Task: estimate the r²SCAN result for ScIn2YN4 in P3m1 (+3% biaxial strain in the (11-20) plane).
Answer: volume 16.3 Å³/atom

Task: estimate the SevenNet-l3i5 (machine-learned potential) result for Co4Pd in Cmcm.
Answer: lowest optical phonon at the zone centre (negative if imaginary) 104.6 cm⁻¹

Q: What does GFN1-xTB (tight binding) give for GaAlP2 in #156 (remark: without LO-TO splitting)?
A: The highest zone-center phonon is 370 cm-1.

Q: What does vdW-DF-cx give for TaSnPt2Te8 in #10 (+1.5% biaxial strain in the (001) plane)?
A: The density of states within about 0.4 eV of the Fermi level is 0.557 states/eV per atom.

Task: estimate the rev-vdW-DF2 result for GaAlAsSb in #25 (remark: doubtful: the gap is so narrow that the bands may be crossed or inverted).
Answer: calculated smallest direct gap 0.191 eV

Q: What does r2SCAN+SOC give for Ta3NbS7Se in P3m1 (+3% biaxial strain in the (0001) plane) (remark: doubtful)?
A: The density of states within about 0.4 eV of the Fermi level is 0.643 states/eV per atom.

Task: estimate the LDA result for Ga2AlAsSb2 in #156 (+1.5% biaxial strain in the (0001) plane).
Answer: energy relative to the unstrained cell 4.710 meV/atom and mean in-plane stress, positive in tension 1.863 GPa

Q: What does GGA-PBEsol give for Mg5ZnO6 in #65 (at 7.5 GPa)?
A: The volume is 9.0 Å³/atom.

Task: estimate the GGA-PBEsol result for NiFe in #187 (-0.8% uniaxial strain along [1-100]).
Answer: mean transverse strain 0.266 %

Q: What does GGA-PBE give for zabuyelite (lithium carbonate) (-2.25% biaxial strain in the (100) plane)?
A: The lattice constant a is 8.434 Å, the lattice constant b is 4.903 Å, the lattice constant c is 6.177 Å, the density is 2.087 g/cm³, the mean distance to the nearest neighbour is 1.493 Å and the shortest distance from Li to its first shell of neighbours is 1.889 Å.
Experimentally, Li2CO3 (C2/c) has a = 8.345, b = 4.975, c = 6.16 Å (4 K, neutron powder diffraction, on the paper's own axes). Experimentally, unstrained Li2CO3 (monoclinic, C2/c) has a density of 2.11 g/cm³.

Task: estimate the GGA-PBEsol result for BiSbS3 in #9.
Answer: volume 24.1 Å³/atom

Q: What does rVV10 give for Al2B2N3As in Pmm2 (at 8 GPa)?
A: The volume is 12.0 Å³/atom.

Task: estimate the GGA-PBE result for tetragonal rutile vanadium dioxide (+2.4% uniaxial strain along [001]).
Answer: magnetic moment 0.33 μB/atom

Task: estimate the MACE-MPA-0 (machine-learned potential) result for Ba4PdO6 in #167 (+0.8% biaxial strain in the (10-10) plane).
Answer: energy relative to the unstrained cell 0.894 meV/atom and mean in-plane stress, positive in tension 0.966 GPa

Q: What does PET-MAD-S 1.6 (machine-learned potential) give for NiAs-type titanium monotelluride?
A: The volume is 21.4 Å³/atom.
Measurements on TiTe (P63/mmc) find a volume of 20.34 Å³/atom (diffraction).

Task: estimate the GW (G0W0 from PBE) result for Al2PSb in #115 (+1.2% uniaxial strain along [100]).
Answer: calculated smallest direct gap 1.170 eV

Q: What does LDA give for MgZnO2 in #156?
A: The volume is 11.4 Å³/atom.

Task: estimate the MS2 result for a two-dimensional (2D) nanosheet of In3GaSe3S (-1.5% biaxial strain in its plane).
Answer: calculated band gap 1.96 eV

Task: estimate the PW91 result for Ti2TaMoRu4 in #123.
Answer: density of states within about 0.2 eV of the Fermi level 1.158 states/eV per atom

Task: estimate the HSEsol result for a two-dimensional (2D) nanosheet of HfSnSe2Te2 (on the lattice of HfTiSe2Te2) (remark: doubtful: this k-mesh is coarse for a metal).
Answer: work function 4.95 eV

Q: What does HSEsol give for titania in #20?
A: The calculated band gap is 4.80 eV.
Measurements on TiO2 (TiO2(B)) find a band gap of 3.0 eV (n-type).

Q: What does PBE0@PBE give for barium calcium tungstate in #87?
A: The calculated smallest direct gap is 5.512 eV.
As measured, it has a band gap of 3.6 eV (powder, diffuse reflectance).

Q: What does GGA-PBEsol give for CsCl-type LiAg (-1% uniaxial strain along [110]) (remark: without LO-TO splitting)?
A: The highest zone-center phonon is 344 cm-1.

Task: estimate the PET-MAD-S 1.6 (machine-learned potential) result for Ga7As2Sb5 in #160 (remark: without LO-TO splitting).
Answer: highest zone-center phonon 259 cm-1